PBE gives trigonal Si2CGe (space group P3m1, no. 156) (biaxially strained by +1.5% in the (0001) plane) a volume per atom of 15.9 Å3/atom. revTPSS gives cubic ordered HgTe0.75Se0.25 (space group P-43m, no. 215) a volume per atom of 34.2 Å3/atom. PBEsol predicts that tetragonal LaAuCoGe2 (space group I-4m2, no. 119) has a volume per atom of 18.5 Å3/atom. PET-OMAD-S (machine-learned potential) predicts that HgInAlTe4 (space group I-4) has a volume per atom of 32.7 Å3/atom. SevenNet-0 (machine-learned potential) predicts that delafossite CuScO2 (space group R-3m, no. 166) has a volume per atom of 13.0 Å3/atom. When it is measured, the volume is 12.75 Å³/atom (diffraction). MACE-MPA-0 (machine-learned potential) gives Al4AsPSe3 (space group P-6m2) a volume per atom of 22.7 Å3/atom. PET-MAD-S 1.6 (machine-learned potential) gives hexagonal Pd2Si (-1.2% [1-100] uniaxial strain) a volume per atom of 14.1 Å3/atom. Experiment gives unstrained Pd2Si (P-62m) a volume of 13.94 Å³/atom (diffraction). PET-MAD-S 1.6 (machine-learned potential) predicts that cubic ordered Ti0.5Hf0.5O2 (space group F-43m, no. 216) (biaxially strained by -0.5% in the (001) plane) has a volume per atom of 26.9 Å3/atom.